Calculated properties

Calculations on BiSbGeO5 in Cm (+2.4% uniaxial strain parallel to [001]) with CHGNet 0.3.0+D3(BJ) (machine-learned potential) yield an atomic volume of 14.2 Å3/atom.

With PBEsol, we obtain for Zn4S3Se in Pmm2 an atomic volume of 20.0 Å3/atom.

Calculations on BiSbOSe2 in Cmc21 with LDA (remark: doubtful: it relaxed to a cell whose proportions differ from the given one's by over 8%) yield an atomic volume of 22.6 Å3/atom.

Calculations on SrRuP in P4/nmm ((001) biaxial strain, ε = -2.4%) with PBEsol yield an atomic volume of 22.9 Å3/atom.

With r2SCAN, we obtain for AlSiCN in P3m1 (-1.6% uniaxial strain parallel to [11-20]) an atomic volume of 10.3 Å3/atom.

With PET-OMat-S (machine-learned potential), we obtain for WVGe2Si2 in Amm2 an atomic volume of 14.2 Å3/atom.

When unstrained Ta2O5 (Pmmm) is measured, the volume is 12.73 Å³/atom (diffraction). Calculations on tantalum pentoxide (Ta2O5) in Pmmn ((100) biaxial strain, ε = +1.6%) with r2SCAN+rVV10 yield an atomic volume of 14.0 Å3/atom.

Calculations on BaSr3Mg2As2P2 in Cm with r2SCAN yield an atomic volume of 28.9 Å3/atom.